Cd(SH)Br [P6₃mc] was studied in r2SCAN+rVV10, where its net spin moment equals 0.00 Bohr magnetons per atom.
the Na₂Cu₂HfS₄ (2 0 1̄) surface [C2/m] was studied in r2SCAN meta-GGA, where its valence band maximum below the vacuum level equals 3.92 eV.
Within r2SCAN meta-GGA, Be2SnGeSb4 [I-4] is found to have a formation enthalpy of -0.01 eV per atom.
Within AMSET without the carriers' screening of phonons (r2SCAN's bands fitted to HSE06's, with spin-orbit coupling), Zn3Al2Se6 [R3] is found to have a polar optical phonon (POP) fraction of intrinsic hole scattering at 900 K of 94 %, an AMSET p-type PF_best/PF_worst at 900 K and the optimal doping for the best axis of 2.0, a p-type PF_max (AMSET, best axis, 900 K) of 8.9 μW/(cm K²), a σ (p = 10¹⁹ cm⁻³, 900 K, AMSET) of 4 S/cm and an AMSET carrier mobility at a p-type doping level of 10¹⁹ cm⁻³ and T = 900 K of 3 cm²/(V s).
Rb2Li2GeO4 [P-1] was studied in r2SCAN meta-GGA, where its density equals 3.96 g/cc, its E_hull (compound itself excluded from the hull) equals -29 meV/atom and its E_coh per atom equals 4.20 eV per atom.
ZnIn₂SnO₆ [R3] was studied in r2SCAN+rVV10, where its volume equals 11.9 A^3/atom.
Within HSE06 hybrid DFT, Lu₂UO₆ [Immm] is found to have a computed band gap E_g of 3.01 eV.
Within Boltzmann equation in r2SCAN+rVV10, with V's mass set to 180.9, Cu₃VTe₂Se₂ [Cmm2] (temperature: 300, mass of: V, mass: 180.9) is found to have a wave-like tunneling fraction of the lattice thermal conductivity at room temperature from the Boltzmann transport equation in r2SCAN with the mass of one element altered of 0.85 %, a four-phonon contribution to the total scattering rate of heat-carrying phonons at room temperature with one element's mass modified (BTE, r2SCAN) of 8.2 %, a mean free path Λ_50 at which the normalized cumulative κ_lat reaches 0.5 (r²SCAN BTE, one element's mass modified, T = 300 K) of 110.4 nm, a lattice thermal conductivity along the a axis at room temperature from the Boltzmann transport equation in r2SCAN with the atomic mass of one element changed of 6.24 W/m-K, a phonon thermal conductivity along the b axis at room temperature from r²SCAN Boltzmann transport calculations with the mass of one atomic species modified of 5.81 W/m-K and a r²SCAN Boltzmann transport lattice thermal conductivity κ_lat along c at room temperature with an artificial mass for one element of 5.50 W/m-K.
MAX-phase Hf₂SnN was studied in r2SCAN meta-GGA, where its width of the spectral range with hyperbolic behavior equals 0.00 eV, its C* equals 4, its perceptual lightness L* equals 79, its a* value equals -4, its CIELAB b* equals -2 and its lowest of the three principal plasma energies equals 3.79 eV.
SrCuScS₃ [Cmcm] was studied in HSE06 hybrid DFT, where its volume equals 20.1 A^3/atom.
Gd₃CuO₆ [P1̄] (temperature: 300) was studied in r2SCAN+U (remark: without scattering by spins), where its lattice thermal conductivity along the most conductive direction at room temperature (BTE, r2SCAN+U) equals 4.01 W/m-K, its directionally averaged isotopically pure lattice thermal conductivity κ_lat at room temperature from the Boltzmann transport equation with r²SCAN+U equals 3.55 W/m-K, its lattice thermal conductivity along the a axis at room temperature from the Boltzmann transport equation with r2SCAN+U equals 3.71 W/m-K, its r2SCAN+U phonon thermal conductivity in the b direction at room temperature from the Boltzmann transport equation equals 3.92 W/m-K and its r²SCAN+U Boltzmann transport lattice thermal conductivity κ_lat along [001] at room temperature equals 3.04 W/m-K.
In experiments on RuSi (P213), the band gap is 0.31 eV (activated resistivity) and the density is 8.25 g/cm³ (FeSi type). B20 RuSi was studied in HSE06 hybrid DFT, where its computed smallest direct gap equals 0.83 eV, its density equals 8.35 g/cc and its E_hull (compound itself excluded from the hull) equals -105 meV/atom.